Calculated properties

[DFT-r2SCAN] TiCrGe (P-62m, No. 189): largest atomic moment = 2.46 μB, magnetisation = 0.45 T, size of the spin polarisation at Fermi level = 6 %, lead of parallel spins over the best other order = 143 meV per magnetic atom
[r²SCAN+rVV10] kosmochlor (NaCrSi2O6) (remark: the magnetic order is undecided): largest atomic moment = 2.39 μB, magnetisation = 0.34 T, lead of parallel spins over the best other order = 0.0 meV per magnetic atom; vs experimental value: ordered moment = 2.3 μB (for Cr)